[r2SCAN+rVV10] MoSn3As6 (C2/m): E_f = -0.07 eV atom⁻¹
[DFT (r2SCAN)] HfMo2Mn (Cm): E_f = -0.01 eV atom⁻¹
[r2SCAN+U] Ni2Al2O5 (Pmma): largest local moment = 1.67 Bohr magnetons, net magnetization = 0.00 T, FM stabilisation energy against the most favourable competing order = -84 meV per magnetic atom
[G0W0@r2SCAN (with r2SCAN's spin-orbit coupling added)] perovskite lanthanum rhodium oxide: calculated E_g^dir (G0W0+SOC) = 1.60 eV, calculated energy of the minimum direct gap above E_g in G₀W₀ with SO coupling = 0.00 eV
[DFT (r2SCAN)] spinel copper thiochromite: compression modulus = 98 GPa
[DFT-PBEsol] KSrRhNbO6 (Fddd): E_f = -2.14 eV atom⁻¹
[r2SCAN+U] iron(III) oxyfluoride (Pnma): compression modulus = 104 GPa
[r2SCAN+rVV10] MgCoTe3 (P21/m): E_f = -0.44 eV atom⁻¹
[DFT (r2SCAN)] In4B (C2/m): atomic volume = 22.4 A^3/atom
[r2SCAN+rVV10] CaIrAs (P213): magnetic moment = 0.00 μ_B/atom
[r2SCAN+U] La2CuAlO6(100) (P21/c): γ_surf = 1.25 J m-2
[DFT (r2SCAN)] LaCo4Ru(221) (Cmmm): γ_surf = 1.85 J m-2
[DFT (r2SCAN)] NiInGe (F-43m): atomic volume = 17.4 A^3/atom
[r2SCAN+U] MnFe3In3RhO12 (P63/mmc): E_f = -1.73 eV atom⁻¹
[DFT-PBEsol] B2 TiBe: theoretical density = 3.85 g cm⁻³, ΔE vs. competing phases = -1 meV atom⁻¹, total density of states (TDOS) at E_F = 0.22 per eV per atom
[r2SCAN+DMFT at 600 K with a fixed double counting, paramagnetic] CsCl-type RuSi (Pm-3m): DMFT bandgap E_g in the PM phase = 0.0 eV, DFT+DMFT mass enhancement factor = 1.10, Sommerfeld coefficient γ per formula unit from DMFT = 0.4 mJ/(mol K²), largest equal-time local moment ⟨m_z²⟩^(1/2) from dynamical mean-field theory (DMFT) = 1.37 Bohr magnetons, maximum single-axis long-lived local moment of the paramagnetic phase from DMFT = 0.00 Bohr magnetons; vs lab value: RuSi (P213): band gap = 0.31 eV (activated resistivity)
[DFT (r2SCAN)] Li2AgF6 (P21/c): atomic volume = 11.6 A^3/atom
[PBEsol+DMFT at 600 K with a fixed double counting, paramagnetic] MnTa9Nb2S6 (Pma2), double counting: fixed, bands: pbesol, kelvin: 600: DMFT bandgap E_g in the PM phase = 0.0 eV, long-lived local magnetic moment (DMFT) = 2.61 Bohr magnetons, DMFT instantaneous local magnetic moment = 3.07 Bohr magnetons
[DFT (r2SCAN)] Nd2Fe3CoSi4 (P4/nmm): theoretical density = 6.44 g cm⁻³, ΔE vs. competing phases = 7 meV atom⁻¹, total density of states (TDOS) at E_F = 0.44 per eV per atom
[DFT (r2SCAN)] Pt2WO5 (R-3m) (remark: the magnetic order is undecided): largest local moment = 0.36 Bohr magnetons, net magnetization = 0.07 T, abs((N_↑ − N_↓)/(N_↑ + N_↓)) at E_F = 14 %
[DFT (r2SCAN)] SrRu2S5 (I4/mcm): E_f = -0.73 eV atom⁻¹
[r2SCAN+rVV10] PbHfSe3 (Pnma): E_f = -1.18 eV atom⁻¹
[r2SCAN+rVV10] sodium tin tribromide (R3c): compression modulus = 14 GPa
[DFT (r2SCAN)] Li6O2(O2) (P-3m1): E_f = -1.75 eV atom⁻¹
[r2SCAN+rVV10] BiCu(CO3)2 (P21/c): theoretical density = 5.28 g cm⁻³, ΔE vs. competing phases = 77 meV atom⁻¹, cohesive energy of the solid = 5.16 eV atom⁻¹
[DFT (r2SCAN)] Zr2IrSn (P21/m): atomic volume = 21.4 A^3/atom
[a learned potential, on a structure that the potential relaxed and DFT didn't] K3Ge3Ta3SiO17 (P3m1): volume of the MLFF-optimized structure without DFT optimization = 10.86 A^3/atom, MLFF formation energy E_form of the MLFF-optimised structure without DFT re-optimisation = -2.563 eV atom⁻¹, MLP-predicted formation energy with respect to competing phases for a structure relaxed by the MLP only, without DFT = 104 meV atom⁻¹
[DFT (r2SCAN)] Hf4Nb2Mn7 (R-3m): theoretical density = 9.97 g cm⁻³, ΔE vs. competing phases = 34 meV atom⁻¹, cohesive energy of the solid = 4.81 eV atom⁻¹, total density of states (TDOS) at E_F = 0.65 per eV per atom
[r2SCAN+U] CaMgFe2O5 (Cmcm): calculated bandgap energy = 2.15 eV
[r2SCAN+rVV10] RbMo3Se3 (P63/m): atomic volume = 23.8 A^3/atom
[r2SCAN+rVV10] Bi4TeS5 (P21/m): E_f = -0.39 eV atom⁻¹
[DFT (r2SCAN)] Ti6Sn2O (I4/mmm): E_f = -0.88 eV atom⁻¹